Calculated properties

| Formula | Space group | System | Method | Theoretical VBM–CBM gap [eV] | measured |
|---|---|---|---|---|---|
| ordered Al0.125In0.125Ga0.75As | I-42m | +1% uniaxial deformation along [100] | HSE06@PBE | 1.39 | - |
| O4 V1 W1 | Pmma | -1% uniaxial deformation along [100] | PBE | 0.00 | - |
| Y2HfTiO7 | Cm | at 2.5 GPa | r2SCAN0 | 5.45 | - |
| Al4Sb3Bi | P-4m2 | on the lattice of Ga4Sb3Bi | PBE0 | 2.14 | - |
| In1 Sb1 Se1 Te2 | - | freestanding sheet | HSE06 | 0.61 | - |
| Ba2 O6 Sn1 Zr1 | P4/mmm | - | PBE | 2.14 | BaZr0.5Sn0.5O3 (alloy, Pm-3m): band gap 4.2 eV (UV-vis diffuse reflectance at room temperature) |
| Ag2 Co3 Ru1 | Pmmm | keeping the RuCo3Ni2 lattice | MS2 | 0.00 | - |
| Mg3HgSTe3 | P3m1 | - | r²SCAN | 1.14 | - |
| B1 Be2 F2 O3 Rb1 | R32 | - | HSE06@PBE | 7.90 | optical gap 8.18 eV (UV absorption edge) |
| GaAlNAs | Pm | - | PBEsol | 0.00 | - |
| N1 Zr1 | P63/mmc | +2.25% isotropic strain within the (10-10) plane | revPBE | 0.00 | unstrained N1 Zr1 (Fm-3m): band gap 0 eV (a metal, no gap) |
| galena (PbS) | Fm-3m | +2.4% uniaxial deformation along [001] | PW91 | 0.47 | unstrained PbS (NaCl type, Fm-3m): band gap 0.42 eV (300 K, direct) |
| cubic Cs2AgSbBr6 | - | -1% isotropic strain within the (001) plane | HSE06@PBE | 1.53 | unstrained Cs2AgSbBr6 (double perovskite, Fm-3m): band gap 1.64 eV (indirect) |
| fluorite-type SnO2 | Fm-3m | keeping the ZrO2 lattice | PBE | 0.00 | unstrained SnO2 (rutile, P42/mnm): band gap 3.5 eV |
| ordered GaP0.5As0.5 | P3m1 | +3% isotropic strain within the (0001) plane | GW (G0W0@PBE) | 0.90 | unstrained GaP0.5As0.5 (alloy, F-43m): band gap 2.0 eV (300 K) |
| Pb1 Se1 | Fm-3m | keeping the CaSe lattice | PBE | 0.00 | unstrained Pb1 Se1 (halite, Fm-3m): band gap 0.27 eV |